DFT results

DFT (r2SCAN) run on PbCaTi2O6 (space group I-42m) finished: formation energy per atom = -3.0 eV/atom
DFT (r2SCAN) run on LaFeSi (space group P4/nmm), -4.5% uniaxial strain along [001], other dimensions held finished: calculated energy gap = 0.0 eV
DFT (r2SCAN) run on HfTiN2 (space group P4/mmm), -1.6% axial strain in the [110] direction finished: mean atomic volume = 11 Å³ per atom
DFT-PBE run on MoGeHf (space group I4mm) finished: formation energy per atom = -0.3 eV/atom
PBE0@PBE run on CdZn3S4 (space group P3m1) finished: calculated direct band gap = 3.279 eV [observed: Cd0.25Zn0.75S (alloy, P63mc): band gap 3.2 eV (film, optical absorption)]
PET-MAD-S 1.6 (machine-learned potential) run on Sc2AlGaSb4 (space group P4/mmm) finished: formation energy per atom = -0.5 eV/atom
SevenNet-0+D3(BJ) (machine-learned potential) run on SrLaScO4 (space group I4mm) finished: mean atomic volume = 15 Å³ per atom
DFT-PBE run on Ga2AlAs3 (space group Imm2), +1.6% axial strain in the [010] direction finished: mean atomic volume = 24 Å³ per atom
EAM (force field) run on Co2PdNi (space group Cmmm) (remark: without LO-TO splitting) finished: top zone-centre optical mode = 292 cm-1
DFT-PBEsol run on ZrTiGe2 (space group Pmma), +2% (001) biaxial strain finished: longest center-to-vertex distance in the Ti coordination polyhedron = 3.006 Å, strain along the (001) plane normal = -3.296 %
PET-OMat-S (machine-learned potential) run on ZrTi3NbN5 (space group I4mm), +3% (001) biaxial strain finished: total energy per atom referenced to zero strain = 30.52 meV atom⁻¹, mean biaxial stress (tension positive) = 14.56 GPa
DFT (r2SCAN) run on InVC2 (space group P3m1), +1% axial strain in the [0001] direction (remark: doubtful) finished: N(E) within ~0.2 eV of EF = 0.311 states/eV per atom
DFT (r2SCAN) run on PbSe (space group Fm-3m), at the lattice parameters of PbS finished: compression modulus = 83 GPa [observed: unstrained PbSe (cubic, Fm-3m): bulk modulus 54 GPa (from elastic constants)]
vdW-DF-cx run on Si3CGe2 (space group I-4m2) finished: mean atomic volume = 18 Å³ per atom
DFT (LDA) run on GeSSe (space group P-3m1) (remark: without LO-TO splitting) finished: top zone-centre optical mode = 381 cm-1
DFT-PBEsol run on VNbO4 (space group I-4m2) finished: mean atomic volume = 12 Å³ per atom
DFT-PBE run on Sr2TiNbO6 (space group I4/m) finished: N(E) within ~0.2 eV of EF = 0.223 states/eV per atom
DFT-PBE run on rhombohedral Cr2Se3 (space group R-3) finished: total magnetic moment per atom = 1.2 Bohr magnetons per atom
PET-OMAD-S (machine-learned potential) run on In4GaAs2Sb3 (space group Cm), +0.75% (100) biaxial strain finished: mean atomic volume = 31 Å³ per atom
PET-OMat-S (machine-learned potential) run on HgS (space group P63mc) finished: mean atomic volume = 27 Å³ per atom [observed: HgS (F-43m): volume 25.05 Å³/atom (diffraction)]
vdW-DF run on HgTaO3 (space group Pm-3m) finished: calculated energy gap = 0.0 eV
DFT (r2SCAN) run on Mg6CdZnO8 (space group P2/m), (010) biaxial strain, ε∥ = +1.5%, ε⊥ = 0 finished: total energy per atom referenced to zero strain = 5.162 meV atom⁻¹, mean biaxial stress (tension positive) = 5.802 GPa
DFT-PBEsol run on Sn2S3Te (space group R-3m) finished: mean atomic volume = 25 Å³ per atom
PBE+D3(BJ) run on TiS2 (space group P-3m1), (0001) biaxial strain, ε∥ = +3%, ε⊥ = 0 (remark: doubtful) finished: N(E) within ~0.2 eV of EF = 0.136 states/eV per atom